Simulation summary

Boltzmann equation in the hybrid HSE06 predicts that Mg3ZnO4 (Pmn2_1, #31) has a relative coherence contribution to the lattice thermal conductivity at 300 K (BTE, HSE06) of 1.13 %, a ratio of maximum to minimum directional lattice thermal conductivity at 300 K from the Boltzmann transport equation with HSE06 of 1.23, a lowest directional lattice thermal conductivity at 300 K from the Boltzmann transport equation with HSE06 of 29.33 W/m·K, a mean relative phonon linewidth at 300 K (BTE, HSE06) of 0.61 % and a Tr(κph)/3 at 300 K at the HSE06 level of 32.2 W/m·K.
DFT-r2SCAN predicts that Sc2SeS2 (Immm) has a ρ of 3.39 g cm⁻³, an energy relative to competing phases of 12 meV/atom and a cohesive energy of 5.40 eV atom⁻¹.
Boltzmann equation in r2SCAN+rVV10 gives rock salt MnTe (Fm-3m, #225) a wave-like tunneling fraction of the lattice thermal conductivity at 300 K from r2SCAN with van der Waals corrections of 4.16 % and a mean phonon Γ/ω (r2SCAN+vdW, 300 K) of 5.0 %.
DFT-r2SCAN predicts that La(CN2)F (Cmcm) has a magnetization M of 0.00 μB per atom.
r2SCAN+U predicts that FeSbO4 (Cmmm, #65) (remark: without scattering by spins) has a BTE-calculated LTC along the a axis at 300 K using r2SCAN+U of 27.43 W/m·K, a lattice contribution to the thermal conductivity along b at 300 K (Peierls–Boltzmann equation, r2SCAN with a Hubbard U correction) of 18.64 W/m·K, a c-axis lattice thermal conductivity at 300 K from the Boltzmann transport equation with r2SCAN+U of 42.32 W/m·K, a phonon thermal conductivity κph in the direction where it is highest, from the Boltzmann equation with r2SCAN+U at 300 K of 42.32 W/m·K and an average lattice thermal conductivity of the isotopically pure crystal at 300 K (BTE, r2SCAN+U) of 29.68 W/m·K.
DFT-r2SCAN gives Ba4Ir3C5 (C2/m) a ρ of 7.68 g cm⁻³, an energy relative to competing phases of 46 meV/atom, a cohesive energy of 5.81 eV atom⁻¹ and a density of states at the Fermi energy of 0.41 per eV per atom.
DFT-r2SCAN predicts that Nd2Mn3CuGe4 (P-4m2, #115) has a compression modulus of 88 GPa.
DFT-HSE06 predicts that NiSnBr6 (P-31c, #163) (remark: without spin-orbit coupling) has a HSE06 minimum same-k energy spacing from the lowest conduction band to the next near the conduction band minimum (up to 5 eV) of 0.04 eV and a HSE06 electron effective mass averaged in the layer plane of 1.29 m₀.
optB86b-vdW predicts that BaMg2Si2 (I4/mmm, #139) has an average volume per atom of 23.6 Å^3/atom. Experiment gives BaMg2Si2 (I4/mmm) a volume of 23.98 Å³/atom (diffraction).
GLLB-SC gives CdAlSbTe (R3m, #160) a computed difference between the direct and fundamental band gaps (GLLB-SC) of 0.00 eV.
DFT-r2SCAN predicts that TiVAl2 (P4/mmm, #123) has an average volume per atom of 15.4 Å^3/atom.
optB86b-vdW gives Pb4As3 (R-3m, #166) a ρ of 8.77 g cm⁻³, an energy relative to competing phases of 11 meV/atom and a density of states at the Fermi energy of 0.34 per eV per atom.
r2SCAN's bands fitted to HSE06's (with spin-orbit coupling) predicts that Ba3Sb2P (P-62m, #189) has a SOC-included HSE06 gap of the input bands of 0.65 eV.
DFT-r2SCAN gives Sr5Sn3 (I4/mcm, #140) (remark: only rough, in a semimetal) a ratio of the second-largest to the largest principal plasma energy of 1.
DFT-r2SCAN gives Hf2CuGa3 (Cm, #8) a ρ of 10.65 g cm⁻³, an energy relative to competing phases of -4 meV/atom, a cohesive energy of 4.68 eV atom⁻¹ and a density of states at the Fermi energy of 0.33 per eV per atom.
HSE06, of the electrons alone, at long wavelengths gives beta-AgVO3 (Cm, #8) a birefringence of 0.163 and a refractive index n of 2.062.
DFT-r2SCAN predicts that NaLiZn3O4 (Cm, #8) has a ρ of 4.70 g cm⁻³, an energy relative to competing phases of 11 meV/atom and a cohesive energy of 3.70 eV atom⁻¹.
DFT-r2SCAN predicts that Sc2Zr3N4 (C2/m, #12) has a ρ of 5.87 g cm⁻³, an energy relative to competing phases of 58 meV/atom, a cohesive energy of 6.75 eV atom⁻¹ and a density of states at the Fermi energy of 0.31 per eV per atom.
r2SCAN, intrinsic part, bands filled at 300 K gives HgPb2Sb2 (I4/mmm) a r²SCAN intrinsic SHC for a spin current polarized along its flow direction of 200 ħ/e S/cm and a spin Hall conductivity (r2SCAN) of 320 ħ/e S/cm.
Boltzmann equation in r2SCAN+rVV10 predicts that Al2GeS (I-42d, #122) (temperature: 300, grain: 20) has an isotropic average of the lattice thermal conductivity tensor at 300 K (Boltzmann transport, r2SCAN meta-GGA) of 17.63 W/m·K, a minimum principal component of κph(300 K) from the BTE at the r²SCAN level of 17.45 W/m·K, a lattice thermal conductivity anisotropy ratio κ_max/κ_min at 300 K (BTE, r2SCAN) of 1.03, a mean relative phonon linewidth at 300 K (BTE, r2SCAN) of 0.70 %, a Wigner coherence term as a fraction of the total lattice thermal conductivity at 300 K (r2SCAN, Boltzmann transport) of 1.15 % and a direction-averaged κL (r2SCAN, phonon BTE, 300 K, grain size 20 nm) of 3.73 W/m·K.
an independent-particle absorption spectrum (r2SCAN, shifted to HSE06's gap) predicts that CdBe4Te5 (I-4, #82) (gap: HSE06, wavelength: 589, thickness: 500) has a computed optical absorption edge minus bandgap of 0.63 eV, a refractive index at 589 nm of 2.83 and a Δn(589 nm) of 0.017.
DFT-HSE06 predicts that LiLa4GaO8 (Cmmm, #65) has a computed energy band gap of 3.56 eV.
DFT-r2SCAN gives CaCoN (P4_2/mmc, #131) a ρ of 4.21 g cm⁻³, an energy relative to competing phases of -23 meV/atom and a cohesive energy of 4.57 eV atom⁻¹.
r2SCANh, of the electrons alone, at long wavelengths predicts that Hf2ON2 (P1, #1) has a birefringence of 0.044 and a refractive index n of 2.475.
r2SCAN+U gives Ba2Cu(PO4)2 (C2/m, #12) a formation enthalpy of -2.77 eV atom⁻¹.
derived from AMSET without the carriers' screening of phonons (r2SCAN's bands fitted to HSE06's, with spin-orbit coupling), and from the phonons' Boltzmann equation (r2SCAN+rVV10) gives LiGaO2 (Pna21) a maximum p-type thermoelectric figure of merit at 600 K (κL scaled from 300 K) of 0.0187.
G0W0@PBEsol predicts that Pd4Cu (I4/mmm) (start: PBEsol) has an inelastic lifetime τ of 2 eV electrons from PBEsol-based G0W0 of 7.5 fs, a hot-electron inelastic scattering length at 2 eV by G0W0 starting from PBEsol of 8.2 nm, a τh at 2 eV (G₀W₀, PBEsol starting point) of 1.7 fs, a hole inelastic mean free path at 2 eV (G0W0 on top of PBEsol) of 0.5 nm and a hot-electron inelastic scattering length at 5 eV by G0W0 starting from PBEsol of 2.7 nm.
DFT-r2SCAN predicts that GaRuO4 (P2_1/c, #14) has a ρ of 6.29 g cm⁻³, an energy relative to competing phases of 5 meV/atom and a cohesive energy of 4.88 eV atom⁻¹.
r2SCAN+rVV10 gives Na2MnSnS4 (P2/m, #10) an average volume per atom of 19.9 Å^3/atom.
DFT-HSE06 predicts that Li2MgF4 (P4_122, #91) has a computed Eg (direct) of 10.19 eV.
DFT-PBEsol predicts that Mg3NiO4 (Pm-3m, #221) (temperature: 300, grain: 20) (remark: without scattering by spins) has a lattice thermal conductivity along the most conductive direction at 300 K from the Boltzmann transport equation with PBEsol of 33.92 W/m·K, a PBEsol-BTE mean phonon thermal conductivity at 300 K neglecting phonon-isotope scattering of 35.97 W/m·K, a κL along a at 300 K (PBEsol, phonon BTE) of 33.92 W/m·K, a PBEsol phonon thermal conductivity in the b direction at 300 K from Boltzmann transport theory of 33.92 W/m·K and a lattice thermal conductivity κl parallel to c at T = 300 K from Boltzmann transport calculations with the PBEsol functional of 33.92 W/m·K.
DFT-r2SCAN predicts that ScHfN (P3m1) has an average volume per atom of 15.7 Å^3/atom.